DFT results

crystal & space group & system & method & remark & result & experimental value \\
\hline
CaLaGa4 & F-43m & - & r²SCAN & - & unit-cell edge length a 7.964 angstrom; density 6.021 g/cm³; nearest-neighbor distance averaged over all atoms 2.977 angstrom; mean interatomic distance between calcium and its 16 nearest neighbouring atoms 3.338 angstrom & - \\
Ti2Ru3Sb2 & R3m & - & r²SCAN & - & unit-cell edge length a 4.377 angstrom; unit-cell edge length c 21.29 angstrom; density 9.061 g/cm³; nearest-neighbor distance averaged over all atoms 2.643 angstrom; mean interatomic distance between antimony and its 11 nearest neighbouring atoms 2.863 angstrom & - \\
tetragonal TiCu₂Al & P4/mmm & - & r²SCAN & - & unit-cell edge length a 2.867 angstrom; unit-cell edge length c 6.606 angstrom; density 6.177 g/cm³; nearest-neighbor distance averaged over all atoms 2.572 angstrom; mean interatomic distance between titanium and its 12 nearest neighbouring atoms 2.760 angstrom & - \\
hexagonal BaAg₂ & P6/mmm & - & r²SCAN & - & unit-cell edge length a 4.868 angstrom; unit-cell edge length c 4.336 angstrom; density 6.587 g/cm³; nearest-neighbor distance averaged over all atoms 3.057 angstrom; mean interatomic distance between barium and its 12 nearest neighbouring atoms 3.550 angstrom & - \\
orthorhombic KGaOTe & Pmm2 & - & r²SCAN & - & unit-cell edge length a 3.213 angstrom; unit-cell parameter b 4.961 angstrom; unit-cell edge length c 6.446 angstrom; density 4.079 g/cm³; nearest-neighbor distance averaged over all atoms 2.321 angstrom; mean interatomic distance between tellurium and its 2 nearest neighbouring atoms 2.750 angstrom & - \\
NaCl-type indium monoselenide & - & - & r²SCAN & - & unit-cell edge length a 5.861 angstrom; density 6.392 g/cm³; nearest-neighbor distance averaged over all atoms 2.931 angstrom; mean interatomic distance between selenium and its 6 nearest neighbouring atoms 2.931 angstrom & InSe (phase not stated): density 5.55 g/cm³ \\
HfZrN & P2/m & - & r²SCAN & - & unit-cell edge length a 5.212 angstrom; unit-cell parameter b 3.257 angstrom; unit-cell edge length c 5.634 angstrom; density 9.852 g/cm³; nearest-neighbor distance averaged over all atoms 2.258 angstrom; cell angle beta (conventional cell) 90.10 ° & - \\
CdI2-type zirconium ditelluride & - & - & r2SCAN+D3(BJ) & - & unit-cell edge length a 3.985 angstrom; unit-cell edge length c 6.706 angstrom; density 6.239 g/cm³; nearest-neighbor distance averaged over all atoms 2.902 angstrom; mean interatomic distance between zirconium and its 6 nearest neighbouring atoms 2.902 angstrom & a = 3.952 Å (CdI2 type), density 6.38 g/cm³ \\
cubic Cu₃FeSe₄ & P4̄3m & - & GGA-PBEsol & - & unit-cell edge length a 5.435 angstrom; density 5.816 g/cm³; nearest-neighbor distance averaged over all atoms 2.361 angstrom; mean interatomic distance between selenium and its 4 nearest neighbouring atoms 2.363 angstrom & - \\
TaNbCSe₂ & - & 2D sheet, two layers, turned 180°, Se over C & r2SCAN+D3(BJ) & - & unit-cell edge length a 3.321 angstrom; nearest-neighbor distance averaged over all atoms 2.386 angstrom; thickness between the outermost atoms 14.87 angstrom; interlayer separation d (center to center) 9.000 angstrom & - \\
trigonal Ni₂Zn₂Ge & P3̄m1 & - & r²SCAN & - & unit-cell edge length a 3.946 angstrom; unit-cell edge length c 4.983 angstrom; density 7.928 g/cm³; nearest-neighbor distance averaged over all atoms 2.410 angstrom; mean interatomic distance between nickel and its 11 nearest neighbouring atoms 2.517 angstrom & - \\
hexagonal WAl₅ & P6₃22 & - & r²SCAN & - & unit-cell edge length a 4.869 angstrom; unit-cell edge length c 8.833 angstrom; density 5.838 g/cm³; nearest-neighbor distance averaged over all atoms 2.738 angstrom; mean interatomic distance between tungsten and its 12 nearest neighbouring atoms 2.773 angstrom & WAl5 (δ, hexagonal MoAl5-type): density 5.71 g/cm³ (X-ray) \\
tetragonal WPt₄ & I4/m & - & r²SCAN & - & unit-cell edge length a 6.253 angstrom; unit-cell edge length c 3.906 angstrom; density 20.96 g/cm³; nearest-neighbor distance averaged over all atoms 2.743 angstrom; mean interatomic distance between platinum and its 12 nearest neighbouring atoms 2.789 angstrom & - \\
MgSnSi2O6 & - & sheet, two layers, parallel, Sn over Si & HSE06+D3 & - & unit-cell edge length a 4.744 angstrom; nearest-neighbor distance averaged over all atoms 1.823 angstrom; thickness between the outermost atoms 10.40 angstrom; interlayer separation d (center to center) 6.817 angstrom & - \\
trigonal InSnBi & P3m1 & - & GGA-PBEsol & - & unit-cell edge length a 3.412 angstrom; unit-cell edge length c 8.270 angstrom; density 8.812 g/cm³; nearest-neighbor distance averaged over all atoms 3.342 angstrom; mean interatomic distance between indium and its 12 nearest neighbouring atoms 3.387 angstrom & - \\
PtGeTe & P213 & - & HSE & - & unit-cell edge length a 6.260 angstrom; density 10.71 g/cm³; nearest-neighbor distance averaged over all atoms 2.571 angstrom; mean interatomic distance between tellurium and its 4 nearest neighbouring atoms 2.670 angstrom & - \\
Ti₂PSe₂ & - & 2D sheet, two layers, parallel, Se over P & r2SCAN+D3(BJ) & - & unit-cell edge length a 3.503 angstrom; nearest-neighbor distance averaged over all atoms 2.502 angstrom; thickness between the outermost atoms 14.87 angstrom; interlayer separation d (center to center) 8.926 angstrom & - \\
tetragonal FeNiAu₂ & P4mm & - & GGA-PBEsol & - & unit-cell edge length a 2.767 angstrom; density 15.05 g/cm³; nearest-neighbor distance averaged over all atoms 2.555 angstrom; mean interatomic distance between iron and its 12 nearest neighbouring atoms 2.632 angstrom & - \\
MnFe3PdNi & Pm & - & GGA-PBEsol & doubtful & unit-cell edge length a 4.438 angstrom; unit-cell parameter b 2.531 angstrom; unit-cell edge length c 6.190 angstrom; density 9.259 g/cm³; nearest-neighbor distance averaged over all atoms 2.473 angstrom; cell angle beta (conventional cell) 91.30 ° & - \\
tetragonal CsSrSb & P4/nmm & - & HSE & - & unit-cell edge length a 5.723 angstrom; unit-cell edge length c 8.874 angstrom; density 3.911 g/cm³; nearest-neighbor distance averaged over all atoms 3.515 angstrom; mean interatomic distance between strontium and its 4 nearest neighbouring atoms 3.335 angstrom & - \\
AgCuGa2Se2Te2 & C2 & - & HSE & - & unit-cell edge length a 8.485 angstrom; unit-cell parameter b 11.62 angstrom; unit-cell edge length c 5.969 angstrom; density 5.704 g/cm³; nearest-neighbor distance averaged over all atoms 2.520 angstrom; cell angle beta (conventional cell) 134.3 ° & - \\
Mn₂SSe₂ & - & 2D sheet, two layers, parallel, Se over S & r2SCAN+rVV10 & - & unit-cell edge length a 3.567 angstrom; nearest-neighbor distance averaged over all atoms 2.505 angstrom; thickness between the outermost atoms 14.82 angstrom; interlayer separation d (center to center) 8.932 angstrom & - \\
monoclinic Pb₃SnSe₄ & C2/m & - & HSE & - & unit-cell edge length a 14.39 angstrom; unit-cell parameter b 4.334 angstrom; unit-cell edge length c 7.513 angstrom; density 7.604 g/cm³; nearest-neighbor distance averaged over all atoms 3.043 angstrom; cell angle beta (conventional cell) 100.1 ° & - \\
Cu2GeS3 & Imm2 & - & r²SCAN & - & unit-cell edge length a 3.749 angstrom; unit-cell parameter b 11.10 angstrom; unit-cell edge length c 5.273 angstrom; density 4.478 g/cm³; nearest-neighbor distance averaged over all atoms 2.246 angstrom; mean interatomic distance between sulfur and its 4 nearest neighbouring atoms 2.283 angstrom & Cu2GeS3 (low-temperature): density 4.46 g/cm³ \\
HfZrCoNi & Amm2 & - & r²SCAN & - & unit-cell edge length a 4.067 angstrom; unit-cell parameter b 3.207 angstrom; unit-cell edge length c 9.813 angstrom; density 10.05 g/cm³; nearest-neighbor distance averaged over all atoms 2.637 angstrom; mean interatomic distance between cobalt and its 9 nearest neighbouring atoms 2.666 angstrom & - \\
tetragonal Nb₂Co₂In & P4/mbm & - & r²SCAN & - & unit-cell edge length a 7.026 angstrom; unit-cell edge length c 3.070 angstrom; density 9.169 g/cm³; nearest-neighbor distance averaged over all atoms 2.579 angstrom; mean interatomic distance between indium and its 14 nearest neighbouring atoms 2.963 angstrom & - \\
2H-chromium disulfide & - & - & rev-vdW-DF2 & - & unit-cell edge length a 3.030 angstrom; unit-cell edge length c 12.20 angstrom; density 3.975 g/cm³; nearest-neighbor distance averaged over all atoms 2.284 angstrom; mean interatomic distance between chromium and its 6 nearest neighbouring atoms 2.284 angstrom & - \\
trigonal CV₂ & P3̄m1 & - & r²SCAN & - & unit-cell edge length a 2.880 angstrom; unit-cell edge length c 4.503 angstrom; density 5.847 g/cm³; nearest-neighbor distance averaged over all atoms 2.021 angstrom; mean interatomic distance between vanadium and its 3 nearest neighbouring atoms 2.021 angstrom & a = 2.9, c = 4.587 Å (Mo2C type), density 5.75 g/cm³ (Mo2C type, x-ray) \\
orthorhombic TiNiSi & - & - & r²SCAN & - & unit-cell edge length a 6.127 angstrom; unit-cell parameter b 3.642 angstrom; unit-cell edge length c 6.968 angstrom; density 5.752 g/cm³; nearest-neighbor distance averaged over all atoms 2.384 angstrom; mean interatomic distance between silicon and its 9 nearest neighbouring atoms 2.471 angstrom & a = 6.139 Å (powder, Guinier X-ray diffraction, on the paper's own axes) \\
rhombohedral HgAsP & R3m & - & GGA-PBEsol & - & unit-cell edge length a 3.396 angstrom; unit-cell edge length c 21.40 angstrom; density 7.143 g/cm³; nearest-neighbor distance averaged over all atoms 2.705 angstrom; mean interatomic distance between mercury and its 12 nearest neighbouring atoms 3.449 angstrom & - \\
monoclinic VAu₂ & C2/m & - & r²SCAN & - & unit-cell edge length a 4.834 angstrom; unit-cell parameter b 8.477 angstrom; unit-cell edge length c 4.871 angstrom; density 15.27 g/cm³; nearest-neighbor distance averaged over all atoms 2.593 angstrom; cell angle beta (conventional cell) 104.2 ° & - \\
monoclinic SnPtSSe₃ & Cm & - & r2SCAN+D3(BJ) & - & unit-cell edge length a 11.71 angstrom; unit-cell parameter b 3.738 angstrom; unit-cell edge length c 6.430 angstrom; density 7.008 g/cm³; nearest-neighbor distance averaged over all atoms 2.492 angstrom; cell angle beta (conventional cell) 101.2 ° & - \\